First-principles data

YNbO4 in No. 4
functional: DFT (PBEsol)
conduction-band effective mass: 1.88 m₀

corundum-type Cr2O3, ε_biax = -0.5% in the (0001) plane
functional: LAK
net spin moment: 0.00 μB/atom

Co3NiCu2 in No. 8
functional: MACE-MPA-0 (machine-learned potential)
average volume per atom: 11.3 A^3/atom

SnZrS2Te2, sheet, +1.5% biaxial strain in its plane
functional: DFT (PBE)
remark: doubtful
workfunction: 5.14 eV

ScGaB2N4 in P-42m
functional: DFT (PBEsol)
calculated bandgap energy: 2.23 eV

NaAlTe2 in No. 140, ε_biax = -1% in the (001) plane
functional: PET-OMAD-S (machine-learned potential)
average volume per atom: 27.6 A^3/atom

Mn6O in No. 162, +1.5% uniaxial strain parallel to [0001]
functional: r2SCAN meta-GGA
average volume per atom: 10.0 A^3/atom

BaSrHf2O6 in No. 123
functional: r2SCAN meta-GGA
remark: doubtful
hole effective mass mh* harmonically averaged over directions: 1.304 m₀

ZnReN2 in No. 194
functional: PET-MAD-S 1.6 (machine-learned potential)
remark: doubtful: it relaxed to a cell whose proportions differ from the given one's by over 8%; without LO-TO splitting
highest optical phonon frequency at Γ: 660 cm⁻¹

ordered Sn0.25Si0.625Ge0.125 in No. 156, +1% uniaxial deformation along [11-20], cell otherwise fixed
functional: DFT (PBE)
electronic DOS in a window of about ±0.2 eV centered on the Fermi energy: 0.058 states/eV per atom

TaCrH in Amm2
functional: DFT (PBE)
electronic DOS in a window of about ±0.2 eV centered on the Fermi energy: 0.622 states/eV per atom
Fermi velocity averaged over the Fermi surface: 3.728 10⁵ m/s

NiMoP2 in No. 194, +2.4% uniaxial strain parallel to [0001]
functional: DFT (PBEsol)
average volume per atom: 13.3 A^3/atom

GaS, nanosheet
functional: r²SCAN+D3(BJ)
remark: doubtful
hole effective mass mh* harmonically averaged over directions: 3.671 m₀

AlB3N3P in No. 156, at 1.5 GPa
functional: PBE+D3(BJ)
average volume per atom: 8.2 A^3/atom

ordered Zr0.25Ti0.75O2 in No. 21, +2% uniaxial deformation along [001], cell otherwise fixed
functional: DFT (PBE)
average distance from each atom to its closest neighbor: 1.974 Å
d_min(O–first shell): 1.944 Å
distance from O to its farthest first-shell neighbor: 2.128 Å

Sr2MgB2O6 in No. 12
functional: DFT (PBE)
remark: doubtful
hole effective mass mh* harmonically averaged over directions: 2.268 m₀

wurtzite CdSe in P63mc
functional: DFT (PBE)
remark: without LO-TO splitting
highest optical phonon frequency at Γ: 175 cm⁻¹

Cu2PbSnTe4 in No. 82
functional: PBE+D3
average volume per atom: 33.2 A^3/atom

ZrSnS4, nanosheet, +0.75% in-plane uniaxial strain perpendicular to the shortest lattice vector
functional: HSE06@PBE
calculated min. direct gap: 1.867 eV

ordered AlAs0.5Sb0.5 in No. 156
functional: HSE06 hybrid DFT
calculated bandgap energy: 0.82 eV

ZrTiO4 in I-4m2
functional: GW (G₀W₀@PBEsol)
calculated min. direct gap: 4.355 eV
measured: ZrTiO4 (alloy, Pbcn): band gap = 3.65 eV (diffuse reflectance at room temperature)

VPt3S8 in No. 10, constrained to the VPt3Se8 lattice
functional: DFT (PBE)
electronic DOS in a window of about ±0.4 eV centered on the Fermi energy: 0.381 states/eV per atom
spin polarisation near the Fermi level: 60.00 %
maximum local spin moment: 1.342 Bohr magnetons

Sr2BiNbO6 in No. 25
functional: SevenNet-l3i5 (machine-learned potential)
softest optical mode frequency at q = 0 (negative if unstable): -89.74 cm⁻¹

La2NiIn5Ga5 in No. 119, +1.6% biaxial strain in (001), no Poisson relaxation
functional: WC
electronic DOS in a window of about ±0.4 eV centered on the Fermi energy: 0.391 states/eV per atom

GeSi4C4Sn in No. 156
functional: DFT (PBE)
average volume per atom: 13.4 A^3/atom

TiVO3 in No. 148, ε_biax = +2% in the (0001) plane
functional: SevenNet-0 (machine-learned potential)
remark: not the ground state
average volume per atom: 11.1 A^3/atom

SnPtSe4, nanosheet, +2.4% in-plane uniaxial strain perpendicular to the shortest lattice vector, other dimensions fixed
functional: PET-OMAD-S+D3(BJ) (machine-learned potential)
remark: without LO-TO splitting
highest optical phonon frequency at Γ: 231 cm⁻¹

Ge2BiSbS5 in R3m, +1.6% uniaxial strain along [0001]
functional: rev-vdW-DF2
average volume per atom: 23.7 A^3/atom

wurtzite AlP in No. 186
functional: r²SCAN+D4
conduction-band effective mass: 0.32 m₀

Na3FeO4 in No. 31
functional: DFT-LDA
average volume per atom: 11.9 A^3/atom

CoBr2, sheet, +1.5% biaxial strain in its plane
functional: DFT (PBEsol)
maximum local spin moment: 2.413 Bohr magnetons
ΔE vs. the undeformed cell: 2.087 meV/atom
mean normal membrane stress (tension positive): 0.655 N/m

tetragonal PbTiO3 in No. 99, -2.25% uniaxial strain parallel to [001]
functional: LDA (VWN)
calculated bandgap energy: 1.82 eV